First-principles data

- GeSi2C3 (I-4m2, #119): DFT (PBEsol) Hill-averaged shear modulus GH 173.5 GPa, VRH Young's modulus 407.8 GPa, elastic stiffness coefficient c11 475.5 GPa, elastic stiffness coefficient c12 24.52 GPa, elastic stiffness coefficient c13 130.5 GPa
- hexagonal ZnSe: DFT (PBE) Hill-averaged shear modulus GH 26.86 GPa, VRH Young's modulus 69.59 GPa, elastic stiffness coefficient c11 94.80 GPa, elastic stiffness coefficient c12 42.21 GPa, elastic stiffness coefficient c13 31.28 GPa; vs lab value: ZnSe (F-43m): shear modulus 29.1 GPa, Young's modulus 75.4 GPa (polycrystal, ultrasonic pulse-echo overlap)
- Ni3Co3FeMn (R-3m, #166): MACE-MPA-0 (machine-learned potential) Hill-averaged shear modulus GH 91.83 GPa, VRH Young's modulus 236.6 GPa, elastic stiffness coefficient c11 327.7 GPa, elastic stiffness coefficient c12 122.6 GPa, elastic stiffness coefficient c13 100.1 GPa, elastic stiffness coefficient c33 373.1 GPa
- Al6InPAs6 (Imm2, #44): PET-MAD-S 1.6 (machine-learned potential) Hill-averaged shear modulus GH 38.58 GPa, VRH Young's modulus 97.22 GPa, Poisson's ratio (Voigt–Reuss–Hill average) 0.260, Vickers hardness (empirical model) 5.825 GPa, longitudinal sound velocity vl (polycrystalline) 5.553 km/s, polycrystalline shear wave velocity 3.162 km/s